CuGa3P2Te2 in P-4m2
functional: MACE-MPA-0 (machine-learned potential)
lowest optical phonon at the zone centre (negative if imaginary): 49.24 cm⁻¹

Au2Ga2Se3S in Cm
functional: r²SCAN
hole mass (harmonic mean over directions): 0.518 m_e
highest zone-centre vibration of the computed cell: 345.4 cm⁻¹
energy of mixing from AuGaSe2 and AuGaS2 in the I-42m structure: 1.940 meV/atom

Al2Ru3Ta in P4/mmm
functional: r2SCAN+SOC
density of states within about 0.4 eV of the Fermi level: 0.376 states/eV per atom

Cl3I in P-1, at a pressure of 2 GPa
functional: HSE06+D3
volume: 27.7 Å³/atom
measured: Cl3I (P-1) at ambient pressure: volume 29.24 Å³/atom (123 K, diffraction)

BrHIRb in Pm, in the CsHBrI lattice
functional: r²SCAN
lowest optical phonon at the zone centre (negative if imaginary): 20.27 cm⁻¹
mean electronic relative permittivity: 2.513
long-wavelength refractive index (mean over directions): 1.585

BaCaClP in R3m
functional: AM05
formation energy: -1.78 eV/atom

BaCu2Mg in R-3m
functional: SOGGA
density of states within about 0.2 eV of the Fermi level: 0.567 states/eV per atom
mean Fermi velocity: 5.057 10⁵ m/s

Ta2FeZn3 in R-3m
functional: r²SCAN
remark: not the ground state
magnetic moment: 0.00 μB/atom

CdGa2HfO6 in P-3m1
functional: r2SCAN+D3(BJ)
density: 7.498 g/cm³
mean distance to the nearest neighbour: 1.960 Å
lattice constant a: 3.415 Å
lattice constant c: 11.54 Å
mean distance from the Hf site to its 6 nearest neighbours: 2.125 Å

La2MoN6W in Pm
functional: BEEF-vdW
formation energy: -0.94 eV/atom

BeS3Zn2 in Imm2
functional: GGA-PBEsol
remark: without LO-TO splitting
highest zone-center phonon: 547 cm-1

W2AlGaS8 in Cm
functional: rev-vdW-DF2
volume: 18.7 Å³/atom

Al3As4BiGa2 in R3m
functional: PET-OMat-S (machine-learned potential)
lowest optical phonon at the zone centre (negative if imaginary): 32.46 cm⁻¹
mean lattice thermal conductivity at 300 K: 11.46 W/(m K)
lattice thermal conductivity across the c axis at 300 K: 14.87 W/(m K)
lattice thermal conductivity along the c axis at 300 K: 4.652 W/(m K)
mean lattice thermal conductivity at 300 K with a single isotope of each element: 11.56 W/(m K)

In4Pt in Pm-3m
functional: PET-OMat-S (machine-learned potential)
volume: 28.7 Å³/atom

wurtzite CdSe in P6_3mc, -1% biaxial strain parallel to (10-10)
functional: PET-OMat-S (machine-learned potential)
remark: without LO-TO splitting
highest zone-center phonon: 179 cm-1

GeIKO6 in P312, uniaxial [1-100] strain of +2.4%, laterally clamped
functional: HSE
calculated band gap: 4.52 eV

Al4H4S3Se in P1
functional: rVV10
remark: doubtful: the cell may not be fully relaxed
highest zone-centre vibration of the computed cell: 4277 cm⁻¹

L12 Ni3Pd in Pm-3m
functional: PET-OMat-S (machine-learned potential)
lowest optical phonon at the zone centre (negative if imaginary): 164.1 cm⁻¹

Ca2MgO3 in P-3m1
functional: MACE-MPA-0 (machine-learned potential)
volume: 12.6 Å³/atom

Cl3FH2Na2 in Pm
functional: r²SCAN
highest zone-centre vibration of the computed cell: 2666 cm⁻¹

GaBNAs in P-6m2
functional: r2SCAN+D3(BJ)
volume: 16.1 Å³/atom

Nb2SbAu9 in P-3m1
functional: rVV10
remark: doubtful: a missing or small moment may come from starting with too little spin, or none
density of states within about 0.4 eV of the Fermi level: 0.919 states/eV per atom

NiPt in Pm-3m
functional: EAM (force field)
volume: 12.3 Å³/atom

Ba6SeTe3S2 in C2
functional: PET-MAD-S 1.6 (machine-learned potential)
formation energy: -2.28 eV/atom

AlAs4GaInV in Pm
functional: r²SCAN
largest spin moment on one atom: 1.919 μB

Ca2HfZrSbP3 in Pm, +0.5% biaxial strain in the (001) plane
functional: r2SCAN+SOC
density of states within about 0.2 eV of the Fermi level: 0.138 states/eV per atom

CHf2Mg in R-3m
functional: r2SCAN+SOC
density of states within about 0.2 eV of the Fermi level: 0.454 states/eV per atom
mean Fermi velocity: 3.820 10⁵ m/s

MgLu2Al7 in P-4m2
functional: LDA
volume: 19.1 Å³/atom

S2Te2VW in P3m1
functional: vdW-DF-cx+SOC
magnetic moment: 0.12 μB/atom

BeCsI5Mg in P1
functional: HSE
formation energy: -1.21 eV/atom

As2Ir2Sr in I4/mmm
functional: r²SCAN
calculated band gap: 0.00 eV

La2TeTl in Cmcm
functional: BEEF-vdW
formation energy: -0.96 eV/atom